DFT results

formula & symmetry & system & method & remark & result & measured \\
\hline
Cd2ZnCl6 & - & sheet, +1.2% biaxial strain in its plane & SevenNet-0 (machine-learned potential) & without LO-TO splitting & highest phonon wavenumber at q = 0 (without LO–TO splitting) 203 cm⁻¹ & - \\
hexagonal Al$_2$Zn$_2$O$_5$ & P6$_3$/mmc & - & PBEsol & - & lattice parameter a 3.087 Å; unit cell dimension c 22.31 Å; ρ$_{calc}$ 4.776 g/cm3; avg. NN distance r$_{NN}$ 1.915 Å; smallest first-neighbour distance of oxygen 1.782 Å; longest O–neighbour distance in the first coordination sphere 2.004 Å & - \\
orthorhombic YRbOSe & Pmm2 & - & PBEsol & without LO-TO splitting & highest phonon wavenumber at q = 0 (without LO–TO splitting) 415 cm⁻¹ & - \\
BaPbSn2O6 & Cm & - & PBEsol & doubtful: it relaxed to a cell whose proportions differ from the given one's by over 8% & lowest q = 0 optical phonon frequency ν$_{opt}$ (minus sign if imaginary) -32.55 cm⁻¹ & - \\
orthorhombic Al$_2$AsSb & Pmn2$_1$ & under uniaxial strain of -4.5% in the [010] direction, other dimensions fixed & PBEsol & - & avg. NN distance r$_{NN}$ 2.468 Å; smallest first-neighbour distance of antimony 2.605 Å; longest Sb–neighbour distance in the first coordination sphere 2.612 Å & - \\
L12 Ir$_3$Zr & - & - & r²SCAN & - & cell volume per atom 15.5 Å³ per atom & volume 15.29 Å³/atom (diffraction) \\
WO3 & Cmcm & +3% shear strain between [001] and [100] & r²SCAN & doubtful & harmonic average of the effective mass of holes over crystal directions 1.571 m0 & - \\
gamma-copper iodide & - & (111)-plane biaxial strain: -2.25% & GFN1-xTB (tight binding) & - & CBM effective mass 0.16 m0 & unstrained CuI (F-43m): electron mass 0.3 m_e (from emission band temperature shift, exciton-electron collision emission) \\
AlGa3N4 & P-43m & - & LAK & - & harmonic average of the effective mass of holes over crystal directions 0.514 m0 & - \\
Ga4Se3S & R3m & +1.6% biaxial strain in the (0001) plane & BLYP+D3(BJ) & - & cell volume per atom 24.4 Å³ per atom & - \\
cubic CdMg$_2$ & Fm$\bar{3}$m & - & PBEsol & - & ΔE$_f$ 0.04 eV per atom & - \\
ScInN2 & P4/mmm & at 4.5 GPa & PBE & - & calculated band gap 0.55 eV & - \\